DFT results

Crystal & Symmetry & observed & Method & Result \\
\hline
K3NbSe4 & Pnma & - & r2SCAN+rVV10 shifted to the HSE06 gap & static refractive index n(0) 2.22; ion-clamped dielectric constant 4.93; real part of the complex refractive index at 589 nm 2.43; double refraction at long wavelengths 0.046; birefringence (λ = 589 nm) 0.071; photon energy at which the direct absorption coefficient reaches 1 μm⁻¹ 2.89 eV \\
Bi2PuS6Tl3 & C2/m & - & r2SCAN+rVV10 shifted to the HSE06 gap & static refractive index n(0) 3.00; ion-clamped dielectric constant 9.00; real part of the complex refractive index at 589 nm 3.35; double refraction at long wavelengths 0.002; birefringence (λ = 589 nm) 0.017; photon energy at which the direct absorption coefficient reaches 1 μm⁻¹ 2.21 eV \\
Co2O6PaRb2 & Cm & - & r2SCAN+U shifted to the HSE06 gap & static refractive index n(0) 1.95; ion-clamped dielectric constant 3.81; real part of the complex refractive index at 589 nm 2.04; double refraction at long wavelengths 0.162; birefringence (λ = 589 nm) 0.206; photon energy at which the direct absorption coefficient reaches 1 μm⁻¹ 2.86 eV \\
AgAsS2 & C2/c & AgAsS2 (smithite, C2/c): refractive index 3.27 (at 589 nm, single value for biaxial crystal); AgAsS2 (trechmannite, R-3): size of the birefringence 0.05 (at 589 nm) & r2SCAN shifted to the HSE06 gap & static refractive index n(0) 3.36; ion-clamped dielectric constant 11.3; real part of the complex refractive index at 589 nm 4.26; double refraction at long wavelengths 1.157; birefringence (λ = 589 nm) 2.518; photon energy at which the direct absorption coefficient reaches 1 μm⁻¹ 1.50 eV \\
K2Tl3AgBr6 & C2/m & - & r2SCAN+rVV10 shifted to the HSE06 gap & static refractive index n(0) 2.00; ion-clamped dielectric constant 3.99; real part of the complex refractive index at 589 nm 2.07; double refraction at long wavelengths 0.046; birefringence (λ = 589 nm) 0.057; Abbe number Vd 18 \\
LaPuRb2Se4 & P2/m & - & r2SCAN+rVV10 shifted to the HSE06 gap & static refractive index n(0) 2.19; ion-clamped dielectric constant 4.81; real part of the complex refractive index at 589 nm 2.34; double refraction at long wavelengths 0.172; birefringence (λ = 589 nm) 0.289; photon energy at which the direct absorption coefficient reaches 1 μm⁻¹ 2.43 eV \\
CrO3V & P1 & - & r2SCAN+U shifted to the HSE06 gap & static refractive index n(0) 2.32; ion-clamped dielectric constant 5.39; real part of the complex refractive index at 589 nm 2.44; double refraction at long wavelengths 0.060; birefringence (λ = 589 nm) 0.085; photon energy at which the direct absorption coefficient reaches 1 μm⁻¹ 2.77 eV \\
GaKO6Ti2 & C2/c & - & r2SCAN shifted to the HSE06 gap & static refractive index n(0) 1.84; ion-clamped dielectric constant 3.37; real part of the complex refractive index at 589 nm 1.88; double refraction at long wavelengths 0.059; birefringence (λ = 589 nm) 0.064; Abbe number Vd 30 \\
C-type aluminium metaphosphate & - & AlP3O9 (I-43d): refractive index 1.545 (powder, at 589 nm, grain immersion) & r2SCAN shifted to the HSE06 gap & static refractive index n(0) 1.58; ion-clamped dielectric constant 2.51; real part of the complex refractive index at 589 nm 1.59; double refraction at long wavelengths 0.014; birefringence (λ = 589 nm) 0.014; Abbe number Vd 91 \\
monoclinic zirconium fluoride & - & refractive index 1.59 (monoclinic, at 589 nm, single value) & r2SCAN shifted to the HSE06 gap & static refractive index n(0) 1.60; ion-clamped dielectric constant 2.55; real part of the complex refractive index at 589 nm 1.61; double refraction at long wavelengths 0.048; birefringence (λ = 589 nm) 0.050; Abbe number Vd 73 \\
HInO5S & C2/c & - & r2SCAN shifted to the HSE06 gap & static refractive index n(0) 1.63; ion-clamped dielectric constant 2.67; real part of the complex refractive index at 589 nm 1.65; double refraction at long wavelengths 0.019; birefringence (λ = 589 nm) 0.017; Abbe number Vd 68 \\
Cs2F7Pa & C2/c & - & r2SCAN shifted to the HSE06 gap & static refractive index n(0) 1.58; ion-clamped dielectric constant 2.50; real part of the complex refractive index at 589 nm 1.60; double refraction at long wavelengths 0.032; birefringence (λ = 589 nm) 0.034; Abbe number Vd 59 \\
CuAu-I ordered InGaAs2 & P-4m2 & - & r2SCAN+rVV10 shifted to the HSE06 gap & static refractive index n(0) 3.39; ion-clamped dielectric constant 11.5; real part of the complex refractive index at 589 nm 3.87; double refraction at long wavelengths 0.016; birefringence (λ = 589 nm) 0.026; photon energy at which the direct absorption coefficient reaches 1 μm⁻¹ 0.81 eV \\
Bi4N3PSr12 & Im-3m & - & r2SCAN+rVV10 shifted to the HSE06 gap & static refractive index n(0) 3.10; ion-clamped dielectric constant 9.60; real part of the complex refractive index at 589 nm 3.56; photon energy at which the direct absorption coefficient reaches 1 μm⁻¹ 0.83 eV; theoretical optical absorption onset relative to Eg 0.05 eV; photon energy at which the direct absorption coefficient reaches 10 μm⁻¹ 1.85 eV \\
Ac2MnPuS6 & R-3 & - & r2SCAN shifted to the HSE06 gap & static refractive index n(0) 2.81; ion-clamped dielectric constant 7.91; real part of the complex refractive index at 589 nm 2.53; double refraction at long wavelengths 0.246; birefringence (λ = 589 nm) 0.757; photon energy at which the direct absorption coefficient reaches 1 μm⁻¹ 1.48 eV \\
RbTlCaF4 & I4mm & - & r2SCAN shifted to the HSE06 gap & static refractive index n(0) 1.60; ion-clamped dielectric constant 2.57; real part of the complex refractive index at 589 nm 1.63; double refraction at long wavelengths 0.001; birefringence (λ = 589 nm) 0.003; Abbe number Vd 38 \\
ClRbTe2Th & P21/m & - & r2SCAN+rVV10 shifted to the HSE06 gap & static refractive index n(0) 2.30; ion-clamped dielectric constant 5.27; real part of the complex refractive index at 589 nm 2.55; double refraction at long wavelengths 0.357; birefringence (λ = 589 nm) 0.577; photon energy at which the direct absorption coefficient reaches 1 μm⁻¹ 2.50 eV \\
CrS4ScZn & Imma & - & r2SCAN shifted to the HSE06 gap & static refractive index n(0) 2.67; ion-clamped dielectric constant 7.10; real part of the complex refractive index at 589 nm 2.96; double refraction at long wavelengths 0.034; birefringence (λ = 589 nm) 0.042; photon energy at which the direct absorption coefficient reaches 1 μm⁻¹ 2.44 eV \\
Co3(PO4)2·H2O & P21/c & - & r2SCAN+U shifted to the HSE06 gap & static refractive index n(0) 1.67; ion-clamped dielectric constant 2.80; real part of the complex refractive index at 589 nm 1.69; double refraction at long wavelengths 0.026; birefringence (λ = 589 nm) 0.028; Abbe number Vd 50 \\
B2BaO6Rh & R-3 & - & r2SCAN shifted to the HSE06 gap & static refractive index n(0) 2.15; ion-clamped dielectric constant 4.62; real part of the complex refractive index at 589 nm 2.21; double refraction at long wavelengths 0.458; birefringence (λ = 589 nm) 0.866; photon energy at which the direct absorption coefficient reaches 1 μm⁻¹ 1.74 eV \\
Fe4H3O15P3 & C2/c & - & r2SCAN+U shifted to the HSE06 gap & static refractive index n(0) 1.84; ion-clamped dielectric constant 3.38; real part of the complex refractive index at 589 nm 1.90; double refraction at long wavelengths 0.038; birefringence (λ = 589 nm) 0.045; Abbe number Vd 18 \\
C4H4N6S4Zn & P212121 & - & r2SCAN+rVV10 shifted to the HSE06 gap & static refractive index n(0) 1.97; ion-clamped dielectric constant 3.90; real part of the complex refractive index at 589 nm 2.04; double refraction at long wavelengths 0.080; birefringence (λ = 589 nm) 0.102; Abbe number Vd 21 \\
AgBr6Fr2Sb & Fm-3m & - & r2SCAN+rVV10 shifted to the HSE06 gap & static refractive index n(0) 2.28; ion-clamped dielectric constant 5.22; real part of the complex refractive index at 589 nm 2.60; photon energy at which the direct absorption coefficient reaches 1 μm⁻¹ 2.67 eV; theoretical optical absorption onset relative to Eg 1.16 eV; photon energy at which the direct absorption coefficient reaches 10 μm⁻¹ 2.67 eV \\
SrY2Si2S8 & Cc & - & r2SCAN shifted to the HSE06 gap & static refractive index n(0) 2.28; ion-clamped dielectric constant 5.18; real part of the complex refractive index at 589 nm 2.37; double refraction at long wavelengths 0.051; birefringence (λ = 589 nm) 0.055; Abbe number Vd 19 \\